DFT results

- NbTi in Cmmm: SevenNet-l3i5 (machine-learned potential) (remark: without LO-TO splitting) highest-frequency Γ mode without LO–TO splitting 176 cm-1
- LiTaO3 in P4/mbm: PBEsol (remark: without LO-TO splitting) highest-frequency Γ mode without LO–TO splitting 898 cm-1
- AlCu2ScO4 in P-3m1: SevenNet-l3i5 (machine-learned potential) (remark: without LO-TO splitting) highest-frequency Γ mode without LO–TO splitting 747 cm-1
- montroydite (HgO) in Pnma, +0.75% shear strain between [001] and [100]: PBE+D3(BJ) (remark: without LO-TO splitting) highest-frequency Γ mode without LO–TO splitting 558 cm-1
- zinc-blende ZnS in F-43m, +1% biaxial strain in the (001) plane, other dimensions held: Stillinger-Weber (force field) (remark: without LO-TO splitting) highest-frequency Γ mode without LO–TO splitting 465 cm-1 [experiment: unstrained ZnS (F-43m): highest zone-centre phonon = 277.5 cm⁻¹ (16 K, Raman scattering)]
- MgZn2S2Se in P3m1: PET-OMAD-S+D3(BJ) (machine-learned potential) (remark: without LO-TO splitting) highest-frequency Γ mode without LO–TO splitting 371 cm-1
- Ga2AlN3 in Imm2, +0.5% equibiaxial strain in (001): PET-OMat-S (machine-learned potential) (remark: without LO-TO splitting) highest-frequency Γ mode without LO–TO splitting 681 cm-1
- hcp strontium: LDA (remark: without LO-TO splitting) highest-frequency Γ mode without LO–TO splitting 112 cm-1
- ZrSe2 (zirconium(IV) selenide) in P-3m1: GFN1-xTB (tight binding) (remark: doubtful: it relaxed to a cell whose proportions differ from the given one's by over 8%; without LO-TO splitting) highest-frequency Γ mode without LO–TO splitting 190 cm-1
- ZrHf in P-6m2, at 1.5 gigapascals: PBE (remark: without LO-TO splitting) highest-frequency Γ mode without LO–TO splitting 132 cm-1
- PbTiCa2O6 in P4/mmm: MACE-MPA-0 (machine-learned potential) (remark: without LO-TO splitting) highest-frequency Γ mode without LO–TO splitting 777 cm-1
- Ga2AlP2Sb in I-4m2: PET-MAD-S 1.6 (machine-learned potential) (remark: without LO-TO splitting) highest-frequency Γ mode without LO–TO splitting 413 cm-1
- GaIn3As2Sb2 in P-4m2: PBE (remark: without LO-TO splitting) highest-frequency Γ mode without LO–TO splitting 206 cm-1
- In4S3Te3 in P2/m: PBE+D3(BJ) (remark: without LO-TO splitting) highest-frequency Γ mode without LO–TO splitting 260 cm-1
- Zn3CdO4 in Cm: SevenNet-0 (machine-learned potential) (remark: without LO-TO splitting) highest-frequency Γ mode without LO–TO splitting 509 cm-1
- galena (lead monosulfide) in Fm-3m, uniaxial strain ∥ [001]: +1.2%: r2SCAN (remark: without LO-TO splitting) highest-frequency Γ mode without LO–TO splitting 65 cm-1 [experiment: unstrained PbS (Fm-3m): highest zone-centre phonon = 65 cm⁻¹ (at 300 K)]
- SnTiSr2O6 in P4/mmm, at 6 gigapascals: PBEsol (remark: without LO-TO splitting) highest-frequency Γ mode without LO–TO splitting 839 cm-1
- wurtzite GaN in P63mc, +1.2% biaxial strain in the (0001) plane: Stillinger-Weber (force field) (remark: without LO-TO splitting) highest-frequency Γ mode without LO–TO splitting 855 cm-1 [experiment: unstrained GaN (P63mc): highest zone-centre phonon = 692 cm⁻¹ (300 K, inelastic x-ray scattering)]
- NbC in P63/mmc, on the lattice of NbN: PBE (remark: without LO-TO splitting) highest-frequency Γ mode without LO–TO splitting 722 cm-1
- Sn3Hf2O10 in Cmmm: MACE-MPA-0 (machine-learned potential) (remark: without LO-TO splitting) highest-frequency Γ mode without LO–TO splitting 730 cm-1
- Ga2SeS in R3m: MACE-MPA-0+D3(BJ) (machine-learned potential) (remark: without LO-TO splitting) highest-frequency Γ mode without LO–TO splitting 326 cm-1 [experiment: GaSe0.5S0.5 (alloy, layered hexagonal, P63/mmc): highest zone-centre phonon = 340 cm⁻¹ (Raman spectroscopy)]
- RbN2 in I4/mmm, +0.75% biaxial strain in the (100) plane: LDA (remark: without LO-TO splitting) highest-frequency Γ mode without LO–TO splitting 1947 cm-1
- HgCdSeTe in R3m: MACE-MPA-0 (machine-learned potential) (remark: without LO-TO splitting) highest-frequency Γ mode without LO–TO splitting 141 cm-1
- rock salt scandium(III) nitride in Fm-3m, +1.5% equibiaxial strain in (001): SevenNet-0 (machine-learned potential) (remark: without LO-TO splitting) highest-frequency Γ mode without LO–TO splitting 236 cm-1 [experiment: ScN (Fm-3m): highest zone-centre phonon = 340.7 cm⁻¹ (film, spectroscopic ellipsometry)]
- MnMgSeTe in Pm: PET-OMat-S (machine-learned potential) (remark: without LO-TO splitting) highest-frequency Γ mode without LO–TO splitting 240 cm-1
- MgGeSi2N4 in I-4: PET-OMat-S (machine-learned potential) (remark: without LO-TO splitting) highest-frequency Γ mode without LO–TO splitting 870 cm-1
- MoSnLi2O6 in R-3: PET-OMAD-S (machine-learned potential) (remark: without LO-TO splitting) highest-frequency Γ mode without LO–TO splitting 823 cm-1
- zinc-blende BP in F-43m, +3% biaxial strain in the (001) plane: PBE (remark: without LO-TO splitting) highest-frequency Γ mode without LO–TO splitting 768 cm-1 [experiment: unstrained BP (zinc blende, F-43m): highest zone-centre phonon = 794 cm⁻¹ (300 K, Raman scattering)]
- Hg2SeTe in P-4m2, with the lattice vectors of Cd2SeTe: MACE-MPA-0 (machine-learned potential) (remark: without LO-TO splitting) highest-frequency Γ mode without LO–TO splitting 131 cm-1
- 1T-platinum(IV) selenide, +2% biaxial (0001) strain at constant perpendicular cell length: vdW-DF-cx (remark: without LO-TO splitting) highest-frequency Γ mode without LO–TO splitting 212 cm-1
- GaAlN2 in P-6m2: PBE (remark: without LO-TO splitting) highest-frequency Γ mode without LO–TO splitting 658 cm-1
- Na2SnPbI6 in P4/mmm, at 6 GPa: PBEsol (remark: without LO-TO splitting) highest-frequency Γ mode without LO–TO splitting 177 cm-1